Crystal  Space group  System  Theory  Remark  Theoretical smallest direct gap [eV]  measured
ordered RaBe₂As₀.₅P₁.₅  Amm2, #38  -  HISS  -  1.344  -
CdBiSbF₈  Cm, #8  using the MgBiSbF₈ cell parameters  DD-RSH-CAM  -  7.756  -
orthorhombic LaGaO3  Pnma  +1.2% shear strain between [100] and [010]  DD-PBE0  -  5.996  unstrained LaGaO3 (Pnma): band gap 4.4 eV
Au₂ZnGeS₄  I-42m, #121  using the Ag₂ZnGeS₄ cell parameters  DFT-HSE06  -  0.693  -
KTaO3  Pm-3m  +1% uniaxial strain along [110]  DFT-HSE06  -  4.086  unstrained KTaO3 (Pm-3m): smallest direct gap 4.15 eV (295 K, spectroscopic ellipsometry)
Ba₂GaSbO₆  Fm-3m, #225  -  DFT-HSE06  -  2.170  -
RbTlHfF6  P312  on the lattice of CsTlHfF6  DFT-HSE06  -  6.430  -
LiAlF4  Cmmm  -  HSE12  -  10.83  -
Sc₂YAlN₄  P3m1, #156  using the Sc₂InAlN₄ cell parameters  DFT-HSE06  -  4.094  -
Cd₂HgSeTe₂  P3m1, #156  -  HSE12  -  0.951  -
ordered Ac₂Se₁.₅S₀.₅Te  Cm, #8  +1% strain along [010], no Poisson relaxation  DFT-HSE06  -  3.040  -
Ga₄Al₂Sb₃P₃  P3m1, #156  -  DFT-HSE06  -  0.248  -
AlSiS  R-3m  -  rVV10  -  1.295  -
BeZn3S3Se  R3m  -  DFT-HSE06  -  3.539  -
Ga₃Al₄P₇  R3m, #160  -  DFT-HSE06  -  2.854  -
ordered Cs₁.₅Rb₀.₅S  P-4m2, #115  -  PBE0-1/3  -  4.086  -
h-boron nitride  P6₃/mmc, #194  ε_[1-100] = +1.2%, uniaxial  DFT-HSE06  -  5.893  BN (hexagonal (h-BN), P63/mmc): smallest direct gap 6.4 eV (film, 300 K, photocurrent spectroscopy)
scheelite-type barium tungstate  -  -  DFT-HSE06  -  6.381  -
TiSn₃S₆Se₂  R-3m, #166  -  evGW0@r2SCAN  -  1.400  -
Cs₂Li₂TiTe₄  C222, #21  -  MS2  -  1.624  -
HfTi₂GeC₄  P3m1, #156  -  DFT-PBEsol  -  0.866  -
Ti₃Pt₃Ge₂Si  I-4m2, #119  -  WC  -  1.077  -
tetragonal lead monoxide  -  ε_[001] = -1.5%, uniaxial  DFT-HSE06  -  3.329  unstrained PbO (P4/nmm): smallest direct gap 2.84 eV (300 K, optical absorption)
In₃AsS₃  Cm, #8  -  DFT-HSE06  -  1.253  -
Li₃BrICl  Cc, #9  biaxial ε_∥ = -1.5%, (100) plane  GW (G₀W₀@r2SCAN)  -  6.994  -
CuPt-ordered GaAs₀.₅P₀.₅  R3m, #160  -  DFT-HSE06  -  1.855  GaAs0.5P0.5 (alloy, F-43m): smallest direct gap 2.04 eV (polycrystal, 1e+17 carriers per cm³, 300 K, electroreflectance)
CuSc₄AlTe₈  P-42m, #111  using the CuIn₄AlTe₈ cell parameters  DFT-HSE06  -  1.753  -
rhombohedral perovskite potassium niobium oxide  -  ε_[1-100] = +0.5%, uniaxial  DSH  doubtful: the cells may differ in a second way, such as a distortion that only some of them made, so their differences needn't come from the stated change  5.665  -
CdY4Se7  Cm  on the lattice of MgY4Se7  GW (G₀W₀@PBEsol)  -  1.937  -
CsAgC₂  P4/mmm, #123  -  optB88-vdW  -  2.410  -
Li₂LaAlO₄  I-42m, #121  +2.4% equibiaxial strain in (110), other strain components zero  DFT-HSE06  -  6.535  -
AuCNS  R3m, #160  -  B1WC  -  2.708  -